Within N12, As_S (site 4 of 4) in weissbergite (thallium antimony sulfide) in P1̄ (substitution level 1/16) (remark: doubtful: it includes the strain energy of another functional's geometry) is found to have a substitution energy of 1.82 eV.

Neutral V_O (next to 3 Bi and 1 Pb) in monoclinic PbBiO₂F in P2₁/m (vs. pure elements, 30 atoms/cell) was studied in SevenNet-l3i5 (machine-learned potential), where its formation energy E_f equals 3.80 eV.

Within LDA, Au substituting for Pt in SrMgHfPt2 in I-4m2 (1 in 10) (remark: doubtful: it includes the strain energy of another functional's geometry) is found to have a substitution energy of 1.01 eV.

rhombohedral SrIrZnGa in R3m was studied in r²SCAN, where its unit-cell edge length a equals 4.341 Å and its c lattice constant equals 16.42 Å.

The (100) surface of HfRuPdGa in I-4m2 (4.2 Å film) was studied in r2SCAN+rVV10, where its WF equals 4.11 eV.

Within LDA, α-lead dioxide in Pbcn is found to have a calculated band gap of 0.00 eV. As measured, PbO2 (β, P42/mnm) has an optical gap of 1.7 eV.

A 2D sheet of monoclinic ordered GaTe₀.₃₇₅Se₀.₆₂₅ in Cm (2 monolayers) was studied in r2SCAN+D3(BJ) (remark: doubtful), where its electron affinity (EA) equals 4.15 eV.

The (110) surface of Ca2LaY in P4mm (7.9 Å film) was studied in PET-OMat-S (machine-learned potential), where its surface formation energy equals 0.55 J/m².

The (110) surface of W5Ag2 in C2/m (4.4 Å film) was studied in EAM (force field), where its surface formation energy equals 2.34 J/m².

Within HSE06, W substituting for Al (6-fold site) in delta-Pd2Al3 in P-3m1 (3.7% W) is found to have a mean density of states in a window of roughly ±0.4 eV centred on E_F of 0.234 states/eV per atom.

Within PET-MAD-S 1.6 (machine-learned potential), Si_P (next to 4 Al) in monoclinic In₂Al₃P₂As₃ in Cm (substitution level 1/6) is found to have a substitution energy of 2.15 eV.

The (001) surface of Zr2Nb in P4/nmm (11.3 Å film) was studied in HSE06, where its WF equals 3.16 eV.

trigonal BaTaRhO₆ in P312 was studied in GGA-PBEsol, where its formation energy from the elements equals -2.08 eV/atom.

orthorhombic Na₅InO₄(010) in Pmmn (film thickness 15.2 Å) was studied in HISS, where its valence band maximum below the vacuum level equals 4.92 eV.

orthorhombic V₂Ru₂Ga(110) in Cmcm (film thickness 5.9 Å) was studied in GGA-PBEsol, where its WF equals 3.98 eV.

triclinic K₃BiO₄ in P1̄ was studied in HSE06, where its unit-cell edge length a equals 6.475 Å, its b equals 6.609 Å and its c lattice constant equals 7.740 Å. In experiments on it, a = 6.432, b = 6.573, c = 7.624 Å (single crystal, single-crystal X-ray diffraction, on the paper's own axes).

monoclinic Ta₄Nb₂C₅(110) in C2/m (film thickness 9.0 Å) was studied in HSE06, where its WF equals 3.49 eV.

The (110) face of monoclinic Mg₂V₂O₇ (magnesium pyrovanadate) in C2/m (film thickness 5.0 Å) was studied in HISS, where its electron affinity (EA) equals 4.00 eV.

The (110) surface of Rb2NaRhF6 in Fm-3m (6.0 Å film) was studied in LDA (remark: doubtful: it includes the strain energy of another functional's geometry), where its surface formation energy equals 0.60 J/m².

Within LAK, monoclinic CsRbAg₆S₄ in C2/m (remark: doubtful: it includes the strain energy of another functional's geometry) is found to have a formation energy from the elements of -0.61 eV/atom.

monoclinic SnTaO₃(100) in C2 (film thickness 10.3 Å) was studied in r2SCAN+D3(BJ)-ATM, where its valence band maximum below the vacuum level equals 5.84 eV.

Within TPSSh, neutral Se_Ag (next to 3 Ag, 3 Se and 1 Te) in trigonal SrAg₂SeTe in P3m1 (30 atoms/cell) is found to have a calculated max. energy gap near E_F of 1.055 eV and a calculated E_LUMO − E_HOMO of 0.000 eV.

Within r²SCAN, Au substituting for Ag (14-fold site) in Ag4Zn3 in P6/mmm (6.25% Au) (remark: doubtful: the cells may differ in a second way, such as a distortion that only some of them made, so their differences needn't come from the stated change) is found to have a unit-cell edge length a of 4.924 Å, a c lattice constant of 5.424 Å, a mean dopant–neighbour distance over the 14 closest atoms of 2.940 Å and an atomic volume change ΔΩ/Ω_0 of 0.821 %.

Within GGA-PBEsol, P_Te in rock-salt gallium telluride in Fm3̄m (substitution level 1/16) is found to have a mean density of states in a window of roughly ±0.4 eV centred on E_F of 0.362 states/eV per atom.

rhombohedral InNiO₃(112̄0) in R3c (film thickness 5.2 Å) was studied in PBEsol+U, where its maximum atom-resolved spin moment equals 1.124 μB.

Within GGA-PBEsol, Te_As (site 1 of 2) in orthorhombic ordered AlP₀.₅As₀.₅ in C222 (substitution level 1/12) (remark: doubtful) is found to have a substitution energy of 0.88 eV.

Within HSE06, a neutral Sc vacancy in Sc2PdCu in Fm-3m (32-atom cell) is found to have a mean density of states in a window of roughly ±0.4 eV centred on E_F of 0.550 states/eV per atom.

Se_Te (4-fold site) in monoclinic Hf₃PTe₃ in P2₁/m (substitution level 1/12) was studied in r2SCAN+D3(BJ)-ATM+SOC, where its mean density of states in a window of roughly ±0.4 eV centred on E_F equals 0.344 states/eV per atom.

Within HSE06, InAl4N5 in Imm2 is found to have a calculated max. energy gap near E_F of 3.408 eV and a calculated E_LUMO − E_HOMO of 3.408 eV. As measured, Al0.8In0.2N (alloy, P63mc) has a band gap of 4.44 eV (film, in the basal plane, 300 K, spectroscopic ellipsometry).

orthorhombic ZrWSi in Pnma was studied in GGA-PBEsol, where its mean density of states in a window of roughly ±0.4 eV centred on E_F equals 0.413 states/eV per atom.

Within r²SCAN, the (100) surface of LaYbO3 in Pnma (6.0 Å film) is found to have a WF of 4.74 eV.

Within MACE-MPA-0 (machine-learned potential), orthorhombic TiVO₄ in Pmma is found to have an atomic volume of 11.8 Å^3/atom.